First-principles data

- TiSi2O6 in C2, #5: r2SCAN enthalpy of formation -3.07 eV atom⁻¹
- KZnGaAl2P4 in R3m, #160, temperature: 300: Boltzmann equation in PET-MAD, on a structure that the potential relaxed and DFT didn't relative weight of the Wigner coherence term in κ_lat at 300 K (BTE with an ML interatomic potential) 1.23 %, relative weight of the four-phonon channel in the scattering of phonons that carry heat, from MLIP-based Boltzmann transport at 300 K 14.4 %, phonon mean free path at 50% cumulative lattice thermal conductivity at 300 K (BTE, machine-learning potential) 24.7 nm, lattice thermal conductivity κa at 300 K (Boltzmann transport, ML potential) 13.08 W/(m·K), lattice contribution to the thermal conductivity along b at 300 K (Boltzmann transport, ML interatomic potential) 13.08 W/(m·K), lattice contribution to the c-axis thermal conductivity at 300 K from Boltzmann transport theory with a machine learning potential (MLP) 1.78 W/(m·K)
- aluminium niobate in I4_1md, #109, temperature: 300: r2SCAN largest principal value of the r2SCAN BTE lattice thermal conductivity tensor at 300 K 7.01 W/(m·K), κL (avg., isotopically pure, 300 K, r2SCAN-BTE) 6.51 W/(m·K), 4-phonon to total scattering rate ratio for heat-carrying modes (phonon BTE, r2SCAN, 300 K) 11.6 %, MFP below which phonons contribute 50% of κ_lat at 300 K (r²SCAN, BTE) 10.8 nm, a-axis lattice thermal conductivity at 300 K (r2SCAN, phonon BTE) 7.01 W/(m·K), lattice contribution to the thermal conductivity along b at 300 K (Boltzmann transport, r2SCAN meta-GGA) 7.01 W/(m·K) [lab value: AlNbO4 (C2/m): thermal conductivity 2 W/(m K) (polycrystal, 90.6% dense, 298 K, laser flash with DSC heat capacity)]
- Ba2Ge3O8 in P-3, #147: r2SCAN volume per atom 15.6 Å3/atom